| crystal | symmetry | case | method | remark | cell volume per atom [Å^3/atom] | lab value |
|---|---|---|---|---|---|---|
| LiGaS₂ | R-3m | - | PET-OMat-S (machine-learned potential) | - | 16.8 | LiGaS2 (Pna21): volume 20.01 Å³/atom (diffraction) |
| Fe7O8 | R-3m | -4.5% uniaxial strain along [0001] | DFT (PBEsol) | - | 9.8 | - |
| fcc Ni | - | - | DFT (PBE) | - | 10.9 | volume 10.94 Å³/atom (diffraction) |
| InAl₃P₂As₂ | Pmm2 | pressurized to 1.5 GPa | DFT (r2SCAN) | - | 22.5 | - |
| monoclinic AlNbO₄ | - | - | DFT (LDA) | - | 11.5 | - |
| LiLaW₂O₈ | I-4 | - | DFT (PBEsol) | - | 13.2 | - |
| Ag2Mn3VO8 | R-3m | - | DFT (PBEsol) | - | 11.0 | - |
| SnSi₃C₂Ge₂ | Cmm2 | - | PET-MAD-S 1.6 (machine-learned potential) | doubtful: it relaxed to a cell whose proportions differ from the given one's by over 8% | 16.3 | - |
| Ag₃Bi | Pmm2 | - | DFT (r2SCAN) | - | 20.9 | - |
| Sc₃W₃Bi₂ | Amm2 | pressurized to 2 GPa | DFT (LDA) | - | 19.5 | - |
| Fe₂Co₃Cu₃ | P4mm | under biaxial strain of +2.4% in the (001) plane | DFT (PBE) | - | 11.7 | - |
| PbSn₂O₃ | P4/nmm | +1.5% axial strain in the [001] direction | rev-vdW-DF2 | - | 19.1 | - |
| HfGe₃O₈ | P2/m | - | DFT (PBE) | - | 10.5 | - |
| Ti₆NbN₇ | R-3m | -2.25% axial strain in the [0001] direction | DFT (PBE) | - | 9.7 | - |
| tetragonal perovskite PbTiO₃ | - | pressurized to 8 GPa | DFT (r2SCAN) | - | 11.9 | PbTiO3 (P4mm) at ambient pressure: volume 12.63 Å³/atom (diffraction) |
| VSnS₄ | Cmmm | pressurized to 2 GPa | PET-OMat-S (machine-learned potential) | - | 20.5 | - |
| HfZr₂MoN₄ | C2/m | - | PET-OMat-S (machine-learned potential) | - | 11.5 | - |
| ilmenite TiFeO₃ | - | under biaxial strain of +2% in the (0001) plane | DFT (PBE) | - | 10.8 | unstrained TiFeO3 (R-3): volume 10.53 Å³/atom (diffraction) |
| Na₂InCrO₄ | C2/m | under biaxial strain of -1.5% in the (001) plane | DFT (PBE) | - | 11.5 | - |
| zinc-blende ZnS | F-43m | - | DFT (PBEsol) | - | 19.2 | volume 20.51 Å³/atom (diffraction) |
| Al₂PBi | R3m | - | DFT (r2SCAN) | - | 25.9 | - |
| Al5C3P | P63mc | - | PET-MAD-S 1.6 (machine-learned potential) | - | 13.2 | - |
| AuCrO₂ | C2/m | - | PET-OMat-S (machine-learned potential) | doubtful: it relaxed to a cell whose proportions differ from the given one's by over 8% | 12.6 | - |
| spinel Ni₃O₄ | - | under biaxial strain of +3% in the (001) plane | DFT (r2SCAN) | - | 9.4 | - |